Simulation summary

r2SCAN+rVV10 run on alpha-titanium(III) bromide finished: volume = 28.0 Å³ per atom [measured: volume 28.21 Å³/atom (diffraction)]